With rVV10, we obtain for stannous selenide (SnSe) [#156] (remark: doubtful: it relaxed to a cell whose proportions differ from the given one's by over 8%) a volume per atom of 31 A^3/atom. In experiments on SnSe (Fm-3m), the volume is 27.27 Å³/atom (diffraction).
Calculations on Cd3 Mg2 Se6 Zn1 [#21] with PET-OMAD-S (machine-learned potential) yield a volume per atom of 26 A^3/atom.
Calculations on Bi1 In1 Mg1 [#216] with r2SCAN meta-GGA yield a volume per atom of 29 A^3/atom.
Calculations on Ga1 Ge1 Mg2 [#5] with BEEF-vdW yield a volume per atom of 20 A^3/atom.